DFT results

Compound; Space group; Case; Method; Remark; Result; measured
AgYSSe; P21, no. 4; P atom occupying a Se lattice site (PSe), substitution level 1/8; PBEsol; -; "a 4.141 Å; lattice constant b 6.515 Å; unit cell dimension c 6.556 Å; doped-site bond distance d_avg, averaged over the 5 nearest neighbours 2.658 Å; ΔV_atom/V_atom -0.507 %"; -
ordered TiPdNiIn0.5Al0.5; P-4m2, no. 115; neutral Ni antisite on the In site (NiIn), 32-atom supercell, referenced to the pure elements; PBEsol; -; E_f 0.66 eV; -
D03 GaFe3; Fm-3m, no. 225; Co atom occupying a Fe lattice site (CoFe) (next to 8 Fe), substitution level 1/24; r2SCAN; -; "a 5.791 Å; doped-site bond distance d_avg, averaged over the 8 nearest neighbours 2.480 Å; ΔV_atom/V_atom -0.169 %"; -
PtCaSiGe2; I4mm, no. 107; -; OFR2; -; near-Fermi-level density of states (DOS, window half-width ≈ 0.4 eV) 0.322 states/eV per atom; -
Rh4Ir5(001); Immm, no. 71; film 22.8 angstroms in thickness; OFR2; doubtful: it includes the strain energy of another functional's geometry; specific surface energy 3.06 J/m^2; -
ordered Ta0.2Nb0.8(001); I4/m, no. 87; film 9.8 angstroms in thickness; HSE12s; doubtful: it includes the strain energy of another functional's geometry; specific surface energy 2.48 J/m^2; -
R-niobia(010); -; film 7.6 angstroms in thickness; MACE-MPA-0 (machine-learned potential); -; specific surface energy 0.63 J/m^2; -
PtTaSSe3; P3m1, no. 156; Sb atom occupying a Se lattice site (SbSe) (site 3 of 3), substitution level 1/12; rVV10; -; near-Fermi-level density of states (DOS, window half-width ≈ 0.4 eV) 0.503 states/eV per atom; -
Au3Ag2Pd5Mg2; C2/m, no. 12; -; PBEsol; -; volume per atom 15.7 Å^3/atom; -
Pt2BaP2; I4/mmm, no. 139; neutral missing Ba atom (VBa), 25-atom supercell, referenced to the pure elements; HSE06; doubtful: it includes the strain energy of another functional's geometry; E_f 3.79 eV; -
PtZrHfS6; P3m1, no. 156; neutral missing S atom (VS) (site 6 of 6), 36-atom supercell, referenced to the pure elements; PET-OMat-S+D3(BJ) (machine-learned potential); -; E_f 3.75 eV; -
CuAl2-type Ta2Ni; I4/mcm; -; r2SCAN; -; "near-Fermi-level density of states (DOS, window half-width ≈ 0.4 eV) 0.833 states/eV per atom; shear modulus (VRH average) 98.97 GPa; E_VRH 259.9 GPa; stiffness matrix element C11 358.3 GPa; stiffness matrix element C12 197.8 GPa; stiffness matrix element C13 140.1 GPa"; -
WSc; P4/nmm, no. 129; -; PBEsol; -; formation energy per atom 0.10 eV per atom; -
potassium lanthanum sulfide(11-20); R-3m, no. 166; film 12.7 angstroms in thickness; mBEEF; -; E_vac − E_VBM 4.81 eV; -
InZnScY; F-43m, no. 216; -; PBEsol; without LO-TO splitting; ω_max(Γ) 185 cm^-1; -
ordered KTe0.5Se1.5; P21/c, no. 14; As atom occupying a Se lattice site (AsSe) (site 3 of 3), substitution level 1/12; PBEsol; -; substitution energy 0.59 eV; -
Al5Cu2Ag3; Cm, no. 8; neutral missing Al atom (VAl) (next to 4 Ag, 6 Al and 2 Cu), 30-atom supercell, referenced to the pure elements; PBEsol+D3(BJ); doubtful: it includes the strain energy of another functional's geometry; E_f 0.84 eV; -
WYO4(010); Cmmm, no. 65; film 13.8 angstroms in thickness; PBEsol; -; work function φ 3.86 eV; -
AuPtHf2(001); P21/m, no. 11; film 12.6 angstroms in thickness; PBEsol; -; work function φ 3.28 eV; -
Sc2S3; Fddd; Ni substituting for Sc (site 2 of 2), 1 in 16; PBEsol; -; "cell spin magnetic moment 1 μ_B; max. atomic spin moment ms 0.632 μ_B"; -
Mg15Si; P-6m2, no. 187; -; revTPSS; -; near-Fermi-level density of states (DOS, window half-width ≈ 0.4 eV) 0.400 states/eV per atom; -
ordered Hf0.25Zr0.75S2; R-3m, no. 166; nanosheet, 1-layer slab; HSE06+D3; -; theoretical Eg^dir 1.990 eV; -
Au2Ca4Sr; -; (001) surface slab, approximately 8 Å thick, indexed in the ordered unit cell, with Y on the outermost Ca sites; AM05; -; near-Fermi-level density of states (DOS, window half-width ≈ 0.2 eV) 1.106 states/eV per atom; -
FeCa4O5(110); I4/m, no. 87; film 10.4 angstroms in thickness; PBEsol; -; specific surface energy 1.14 J/m^2; -
PdRuP; F-43m, no. 216; Au atom occupying a Pd lattice site (AuPd), substitution level 1/8; PBEsol; -; substitution energy 1.32 eV; -
La6SbBi5; C2/m, no. 12; -; PBEsol; -; volume per atom 34.9 Å^3/atom; -
chalcopyrite magnesium silicon arsenide; I-42d, no. 122; vanadium atom occupying a Mg lattice site, substitution level 1/10; LDA; -; "theoretical largest gap near EF 0.334 eV; theoretical HOMO-LUMO gap 0.000 eV"; undoped MgSiAs2 (I-42d): optical gap 1.83 eV (at an unstated temperature)
Au6MgBa2Si(11-20); R-3m, no. 166; film 13.5 angstroms in thickness; PBEsol; -; theoretical band gap 0.00 eV; -
Pt5IrLa8; I-4, no. 82; -; r2SCAN; -; formation energy per atom -1.07 eV per atom; -
Gadox (Gd2O2S); -; (11-20)-oriented surface, film 7.6 angstroms in thickness; GAM; doubtful: it includes the strain energy of another functional's geometry; specific surface energy 0.98 J/m^2; -
Ti4SnBiN2; P-6m2; (11-20) surface, 6.4 Å film; AM05; -; work function φ 3.34 eV; -
ZnCu3Ni4; I4/mmm, no. 139; -; optB86b-vdW; -; near-Fermi-level density of states (DOS, window half-width ≈ 0.4 eV) 1.330 states/eV per atom; -